DFT results

Compound; Symmetry; Case; Functional; Remark; Result; lab value
perovskite GdScO3; -; ε_[100] = +3%, uniaxial; MS2; -; "hole mass (harmonic mean over directions) 1.014 m_e; largest spin moment on one atom 6.829 μB"; -
Sr2ZrSnO6; P4mm, tetragonal; -; DFT-PBE; doubtful; hole mass (harmonic mean over directions) 1.400 m_e; -
SiC7; P-43m; -; Tersoff (force field); -; volume 6.7 Å³/atom; -
CuPt-ordered InGaSb2; R3m, rhombohedral; -; DFT-PBE; -; lowest optical phonon at the zone centre (negative if imaginary) 35.39 cm⁻¹; -
MnTi2O4; Fd-3m, cubic; -; DFT (LDA); -; net moment 0.57 μB/atom; -
ScCu3Se3; R-3, rhombohedral; under 5 GPa pressure; vdW-DF; -; hole mass (harmonic mean over directions) 0.314 m_e; -
Zr2NbN3; P-3m1, trigonal; +2% biaxial strain parallel to (0001); PET-MAD-S 1.6 (machine-learned potential); -; "energy relative to the unstrained cell 10.40 meV/atom; mean in-plane stress, positive in tension 7.411 GPa"; -
H4FeNiO4; P2/m, monoclinic; -; DFT-HSE06; -; largest spin moment on one atom 3.524 μB; -
ZrTi2VSi4; Pmmm, orthorhombic; under 10 GPa pressure; DFT-PBEsol; -; "longest distance from Ti to its first shell of neighbours 2.877 Å; change in volume -5.957 %"; -
ZrSnSe4; -; 2D slab, uniaxial Δa/a_0 = +0.5%, with a the shortest lattice vector; DFT-PBEsol; -; "lattice constant a 3.730 Å; lattice constant b 6.656 Å; mean distance to the nearest neighbour 2.684 Å; height between the outermost atoms 3.191 Å; shortest distance from Zr to its first shell of neighbours 2.675 Å; longest distance from Zr to its first shell of neighbours 2.710 Å"; -
α-GeTe; R3m; +1.5% uniaxial strain along [11-20]; DFT-PBEsol; -; volume 26.3 Å³/atom; unstrained GeTe (Fm-3m): volume 27.27 Å³/atom (diffraction)
4H-ZnS; -; -; DFT (LDA); -; calculated band gap 2.17 eV; band gap 3.85 eV (4H)
Ge3C; P3m1; -; GFN1-xTB (tight binding); -; "elastic constant C33 195.8 GPa; elastic constant C44 36.56 GPa"; -
Pt2AgZn; Pmmm, orthorhombic; -1% biaxial strain parallel to (100); optB88-vdW; -; "density of states within about 0.2 eV of the Fermi level 0.334 states/eV per atom; mean Fermi velocity 7.896 10⁵ m/s; energy relative to the unstrained cell 2.316 meV/atom; mean in-plane stress, positive in tension -2.352 GPa"; -
CaRhO3; Cmcm; -; DFT-r2SCAN; -; calculated band gap 0.00 eV; -
GeSi3; R3m, rhombohedral; -1.5% biaxial strain parallel to (0001); GFN1-xTB (tight binding); -; volume 22.1 Å³/atom; -